ScAgSnS3 in Cmc21; GGA-PBEsol; calculated band gap: 0.69 eV
trigonal scandium(III) selenide in P-3m1, trigonal; HSE06+D3(BJ); calculated band gap: 1.94 eV; vs observed: Sc2Se3 (Fddd): band gap 2.13 eV
rhombohedral Hg3MgSeTe3 in R3m, rhombohedral, on the lattice of MgCd3SeTe3; HSE; calculated band gap: 0.43 eV
trigonal LuKSe2 in P-3m1, trigonal; CAM-B3LYP; calculated band gap: 5.75 eV
rhombohedral ZnHgCd2S4 in R3m, rhombohedral, +3% uniaxial strain along [1-100]; HSE; calculated band gap: 1.49 eV
tetragonal Bi2Cu2O2SSe in P4mm, tetragonal, -1.2% uniaxial strain along [001]; DSH; calculated band gap: 1.37 eV; vs observed: unstrained BiCuOS0.5Se0.5 (alloy, P4/nmm): band gap 0.89 eV (infrared diffuse reflectance)
BaHCl in P4/nmm; PBEsol0; calculated band gap: 5.10 eV
tetragonal Al5GaP6 in P-4m2, tetragonal, at 2 GPa; HSE; calculated band gap: 2.24 eV
tetragonal BiZr2 in I4/mmm, tetragonal, on the lattice of Ti2Bi; DFT-LDA; calculated band gap: 0.00 eV
trigonal Al2GaScN4 in P3m1, trigonal, +1% uniaxial strain along [0001], other dimensions held; DFT-LDA; calculated band gap: 2.86 eV
RbBaSrO6I in R3; HSE; calculated band gap: 3.87 eV
rhombohedral Y2CSe in R-3m, rhombohedral; HISS; calculated band gap: 0.69 eV
rhombohedral GaPt3 in R-3m, rhombohedral; HSE; calculated band gap: 0.00 eV
Sc2O2Se in P-3m1, -2% uniaxial strain along [0001]; LC-ωPBE; calculated band gap: 7.26 eV
tetragonal Au4V in I4/mmm, tetragonal; GGA-PBEsol; calculated band gap: 0.00 eV
tetragonal ZnPt2Y in P4/mmm, tetragonal; AM05; calculated band gap: 0.00 eV
tetragonal CdBa4Te5 in I4/mmm, tetragonal, on the lattice of Ba4SrTe5; r²SCAN; calculated band gap: 0.93 eV
trigonal Mn3LiS4F2 in P-3m1, trigonal, +2% uniaxial strain along [11-20]; HSE; calculated band gap: 0.00 eV
Ni6In5Sn in R32; BEEF-vdW; calculated band gap: 0.00 eV
monoclinic Ac4N2Te3 in C2/m, monoclinic; HSE; calculated band gap: 1.69 eV
rhombohedral BeRb2Cs2P2 in R-3m, rhombohedral; HSE; calculated band gap: 1.54 eV
monoclinic PdNiCo2Zr2 in C2/m, monoclinic; HISS; calculated band gap: 0.00 eV
hexagonal InV4SiC2 in P-6m2, hexagonal, on the lattice of V4InGaC2; HSE03; calculated band gap: 0.00 eV
MgCd2ZnSe4 in Pm; HSE; calculated band gap: 2.08 eV
rhombohedral magnesium germanium nitride in R-3m, rhombohedral, -2% biaxial strain in the (10-10) plane; r2SCANh; calculated band gap: 3.86 eV; vs observed: MgGeN2 (Pna21): band gap 4.28 eV (film, optical transmittance)
CsNO3 in Pmmn; HSE; calculated band gap: 5.22 eV
cubic ZnNiRuZr in F-43m, cubic; r²SCAN; calculated band gap: 0.00 eV
trigonal In2SiGeO6 in P31m, trigonal; r2SCAN+D3(BJ)-ATM; calculated band gap: 2.37 eV
hexagonal SnGaTi4 in P-6m2, hexagonal; HSE12s; calculated band gap: 0.00 eV
orthorhombic Au2KRbSeS in Amm2, orthorhombic, +1% biaxial strain in the (001) plane; r2SCAN+SOC; calculated band gap: 2.16 eV
PtGeS2Se in C2/m; DD-RSH-CAM; calculated band gap: 2.13 eV
GaAl2N2Sb in Cm; DFT-LDA; calculated band gap: 0.00 eV